DFT results

When hexagonal WO3 in P6/mmm is calculated with DFT-PBE, the V/N is 15.3 Å3/atom. As measured, WO3 (P6/mmm) has a volume of 14.99 Å³/atom (diffraction). When Ba substituting for Rb in RbNaH2O2 in Pm (1 in 6) is calculated with MACE-MPA-0 (machine-learned potential), the substitutional energy is -2.32 eV. When a neutral nitrogen interstitial defect in rhombohedral Nb2CO in R-3m (28-atom cell, μi = μi(pure element)) is calculated with DFT-r2SCAN (remark: doubtful: it includes the strain energy of another functional's geometry), the E_f is 0.63 eV. We ran DFT-r2SCAN on a free-standing 2D crystal of AlGa3Te4 and found that its E_f is -0.37 eV/atom. When the (010) surface of orthorhombic TaWGeSi3 in Amm2 (6.9 Å slab) is calculated with DFT-PBEsol, the density of states within about 0.2 eV of the Fermi energy is 0.683 states/eV per atom. We ran BLYP on Co2CrSi in Fm-3m and found that its net spin moment is 1.00 Bohr magnetons per atom. When Al substituting for B in a sheet of BAs (1 in 16) is calculated with DFT-PBE, the substitutional energy is 0.13 eV. We ran DFT-PBEsol on titanium at the zirconium position in hexagonal ZrN in P6_3/mmc (site fraction 1/18) and found that its substitutional energy is 0.56 eV. We ran DFT-PBEsol on Ga substituting for Ge in Na2GeO3 in Cmc21 (1 in 6) and found that its cell parameter a is 10.82 Å, its cell length b is 6.314 Å, its length of lattice vector c is 4.937 Å, its average distance from the impurity site to the 4 nearest atoms is 1.847 Å and its relative change in volume per atom is 0.752 %. We ran PBE+D4 on the (11-20) surface of trigonal Ga3AlAs3Sb in P3m1 (10.3 Å slab) (remark: doubtful: it includes the strain energy of another functional's geometry) and found that its surface energy is 0.69 J/m2. When monoclinic PtPdCu2 in C2/m is calculated with DFT-PBE, the V/N is 14.0 Å3/atom. When tetragonal LaBiPb2 in P4/mmm is calculated with r2SCAN+SOC (remark: doubtful: it includes the strain energy of another functional's geometry), the ΔH_mix relative to LaPb3 (Pm-3m) and LaBi3 (Pm-3m) is -13.51 meV atom⁻¹. We ran DFT (LDA) on orthorhombic Ga3AlN2P2 in Cmm2 and found that its E_f is -0.50 eV/atom. We ran revPBE on a slab model of the (110) surface of Mo (thickness ≈ 9 Å, Fe substituted for the outermost Mo) and found that its net spin moment is 1.28 Bohr magnetons per atom. We ran DFT-PBEsol on monoclinic Cs2S3 in Cc and found that its cell parameter a is 7.568 Å, its cell length b is 11.00 Å and its length of lattice vector c is 7.959 Å. When the (100) surface of tetragonal KH2N in P4_2/ncm (12.4 Å slab) is calculated with PBEsol+D3, the E_vac − E_CBM is 1.14 eV.